Computed values

* LiRuF4 (P21/c): DFT (r2SCAN) magnetic moment per atom 0.2 μ_B/atom
* triclinic VInTl$_2$Cl$_6$ (P$\bar{1}$, triclinic): r2SCAN+U+rVV10 shifted to the HSE06 gap theoretical blueshift of the absorption onset from the bandgap 0.02 eV, optical absorption edge at 10 μm⁻¹ (direct transitions only) 2.24 eV, α$_{dir}$(589 nm) 6.4 per μm, theoretical maximum power conversion efficiency of a 0.5 μm thick solar cell from direct absorption 17.8 %
* NdSbOSe2 (P4/nmm): r2SCAN+rVV10 average volume per atom 23 A^3/atom
* quadruple perovskite Fe$_4$Cu$_3$TmO$_{12}$ (Im$\bar{3}$, cubic): r2SCAN+U average volume per atom 10 A^3/atom [measured: volume = 9.76 Å³/atom (300 K, diffraction)]